Calculated properties

crystal	space group	case	experiment	method	remark	result
MoSeTe	P3m1	-	-	MS2	-	calculated energy band gap 0.2 eV
2H-molybdenum disulfide	P63/mmc	Fe_{Mo} defect, 1 out of 8	-	optB88-vdW	-	net spin magnetisation per cell 2.002 Bohr magnetons; maximum site-projected spin moment 1.678 Bohr magnetons
shandite-type Ni3Pb2Se2	R-3m	Ga_{Pb} defect (8-fold site), 12.5% Ga-doped	-	DFT-PBEsol	doubtful	D(E) averaged from about 0.4 eV below to about 0.4 eV above E_F 0.534 states/eV per atom
beta-gallium selenide	-	free-standing 2D crystal, 3-layer-thick film	bulk GaSe (P63/mmc): smallest direct gap = 1.97 eV (powder, diffuse reflectance)	PBE0@PBE	-	calculated minimum vertical band gap 2.673 eV
TiSSe	P3m1	free-standing 2D crystal, 2-layer-thick film	-	DFT (LDA)	-	cleavage energy E_cl 0.4 J/m2
ordered Sn0.5Si0.5O2	Cmmm	-	-	DFT-PBEsol	-	volume 10 Å3/atom
white tin (tin)	-	(110)-oriented surface, film 10.5 angstroms in thickness	Sn (β, tetragonal, I41/amd): work function = 4.38 eV (photoelectric)	WC	-	workfunction 4.2 eV
In2Al2P3Bi	Pm	Si_{Bi} defect, 1 out of 4	-	DFT (r2SCAN)	-	cell parameter a 5.945 Å; lattice constant b 4.073 Å; unit cell dimension c 8.283 Å; doped-site bond distance d_avg, averaged over the 4 nearest neighbours 2.484 Å; change in average atomic volume -2.116 %
ordered Sc0.5Al0.5N(010) surface	C2/m	film 4.5 angstroms in thickness	-	DFT-PBEsol	-	conduction band minimum below the vacuum level 3.5 eV
PtNiTe2	R3m	-	-	DFT-PBEsol	-	D(E) averaged from about 0.2 eV below to about 0.2 eV above E_F 0.533 states/eV per atom; Fermi velocity averaged over the Fermi surface 6.709 10⁵ m/s
ordered MoS0.5Te1.5	P3m1	Sb_{Te} defect (site 2 of 3), 1 out of 12	-	rev-vdW-DF2	-	ΔE_sub 1.1 eV
TiCoNiSi6	P3m1	Fe substituting for Co, 1 in 4	-	PET-OMat-S (machine-learned potential)	-	ΔE_sub 0.4 eV